Within PBEsol, Ta7Fe6 (R-3m) (biaxial ε_∥ = +0.8%, (0001) plane) is found to have a computed bandgap of 0.00 eV.
cubic La2O3 (Ia-3) was studied in PBE, where its formation energy equals -3.47 eV/atom. Measurements on La2O3 (A-type (hexagonal), P-3m1) find a formation enthalpy of -1793 kJ/mol (298.15 K, combustion calorimetry).
A sheet of Ga2TeSe (-0.5% biaxial strain in its plane) was studied in r²SCAN (remark: doubtful), where its ionisation energy equals 5.73 eV.
Within PBE+D3(BJ), fluorite-type HgF2 (P = 10 GPa) (remark: without LO-TO splitting) is found to have a maximum zone-center phonon frequency (no LO-TO splitting) of 271 cm⁻¹.
Within r²SCAN+D3(BJ), In (I4/mmm) is found to have a density of electronic states g(E) within roughly 0.2 eV on either side of the Fermi level of 0.410 states/eV per atom and a mean Fermi velocity ⟨v_F⟩ of 16.22 10⁵ m/s.
Within PBE+U, Na6NiB4O10 (P-1) is found to have a formation energy of -2.35 eV/atom.
ordered Ga0.5In0.5As (P4/mmm) was studied in SCAN, where its density of electronic states g(E) within roughly 0.2 eV on either side of the Fermi level equals 0.347 states/eV per atom and its mean Fermi velocity ⟨v_F⟩ equals 9.716 10⁵ m/s.
Within PBE, a sheet of TlGaSSe (remark: without LO-TO splitting) is found to have a maximum zone-center phonon frequency (no LO-TO splitting) of 256 cm⁻¹.
Within Stillinger-Weber (force field), a sheet of Mo2S3Se (+2% biaxial strain in its plane) is found to have a ΔE vs. the undeformed cell of 8.912 meV/atom and an average in-plane stress σ_2D (+ tensile, − compressive) of 2.336 N/m.
Al3As2Bi (P3m1) was studied in PBE, where its formation energy equals -0.24 eV/atom.
Within CHGNet 0.3.0+D3(BJ) (machine-learned potential), 19H-SiC (biaxial ε_∥ = +0.75%, (11-20) plane) is found to have a volume per atom of 10.3 Å³/atom. In the lab, unstrained SiC (P3m1) shows a volume of 10.34 Å³/atom (diffraction).
CrSn2 (P6422) was studied in r²SCAN (remark: not the ground state), where its net magnetization equals 1.20 μ_B/atom.
Within LDA, Cu3Au-type Ag3Au (in the unit cell of Ag3In) is found to have a density of electronic states g(E) within roughly 0.2 eV on either side of the Fermi level of 0.266 states/eV per atom, a mean Fermi velocity ⟨v_F⟩ of 10.69 10⁵ m/s, an isotropic shear modulus μ (Hill approximation) of 28.73 GPa, a Young's modulus E in the Hill approximation of 79.18 GPa, a single-crystal elastic constant C11 of 130.7 GPa and a single-crystal elastic constant C12 of 97.06 GPa.
ordered GdGe0.5Si0.5 (Amm2) (biaxial ε_∥ = +1.6%, (001) plane) was studied in PBE, where its density of electronic states g(E) within roughly 0.2 eV on either side of the Fermi level equals 0.725 states/eV per atom, its mean Fermi velocity ⟨v_F⟩ equals 3.147 10⁵ m/s, its spin polarization near E_F equals -26.68 % and its highest spin moment of any atom equals 7.046 μ_B.
Within MACE-MPA-0 (machine-learned potential), layered LiNbO2 is found to have a volume per atom of 10.2 Å³/atom. When LiNbO2 (P63/mmc) is measured, the volume is 9.66 Å³/atom (diffraction).
CuO2 (Fd-3m) was studied in PBE+U, where its net magnetization equals 0.34 μ_B/atom.
Within LDA, ordered In0.5Ga0.5Se (R3m) ((0001) biaxial strain, ε_∥ = -2.4%, ε_⊥ = 0) is found to have a lowest zone-center optical phonon frequency (negative if imaginary) of 47.83 cm⁻¹.
Within PBEsol, Ni4TiGeO8 (F-43m) (biaxial ε_∥ = +2.25%, (111) plane) is found to have a lattice parameter along the a axis of 8.297 Å, a density of 5.628 g/cm3, a mean NN distance of 1.887 Å, a shortest Ge–neighbor distance in the first coordination shell of 1.806 Å, a longest center-to-vertex distance in the Ge coordination polyhedron of 1.818 Å and a strain component in the direction normal to (111) of -2.316 %.
Pb2BiTaO6 (Amm2) was studied in r²SCAN+rVV10, where its hole conductivity effective mass (directional harmonic mean) equals 0.687 m_0.
Within r²SCAN, a 2D sheet of TaTe2 is found to have a density of electronic states g(E) within roughly 0.2 eV on either side of the Fermi level of 0.881 states/eV per atom.
MgSiN2 (P3m1) (P = 12 GPa) was studied in SCAN, where its volume per atom equals 10.1 Å³/atom.
Within MS2, TaNbC2 (R-3m) is found to have a density of electronic states g(E) within roughly 0.4 eV on either side of the Fermi level of 0.329 states/eV per atom.
delta′-NbN was studied in PBE, where its lowest zone-center optical phonon frequency (negative if imaginary) equals 165.7 cm⁻¹.
Within r²SCAN, I2O5 (P21/c) (biaxial ε_∥ = +1.5%, (010) plane) is found to have a volume per atom of 16.0 Å³/atom.
Within PBEsol, TiTeO4 (Cmmm) is found to have a volume per atom of 12.2 Å³/atom.
Within PBEsol, Li2SnN2 (P-3m1) (uniaxial [0001] strain of +0.5%) is found to have a lowest zone-center optical phonon frequency (negative if imaginary) of 253.9 cm⁻¹, a mean clamped-ion dielectric constant of 6.276, a long-wavelength index of refraction (isotropic average) of 2.505 and a birefringence (n_e − n_o) of -0.298.
W2MoC3 (P-6m2) was studied in PW91, where its density of electronic states g(E) within roughly 0.2 eV on either side of the Fermi level equals 0.177 states/eV per atom.
Within PBE, RuNiAl3 (I4mm) is found to have a formation energy of -0.61 eV/atom.
Within PBEsol, MnCo7 (P4/mmm) (uniaxial [100] strain of +4.5%) is found to have a volume per atom of 10.5 Å³/atom.
ordered Cd1.5Mg1.5P2 (P-42m) was studied in PBEsol (remark: doubtful: it includes the strain energy of another functional's geometry), where its formation energy equals -0.16 eV/atom.
Within Vashishta (force field), α-quartz SiO2 (P3221) (uniaxial [0001] strain of -1%) is found to have a volume per atom of 12.5 Å³/atom. In experiments on unstrained SiO2 (P3221), the volume is 12.58 Å³/atom (298 K, diffraction).
K2Mn3O4 (C2/c) was studied in PBE+U, where its volume per atom equals 16.4 Å³/atom.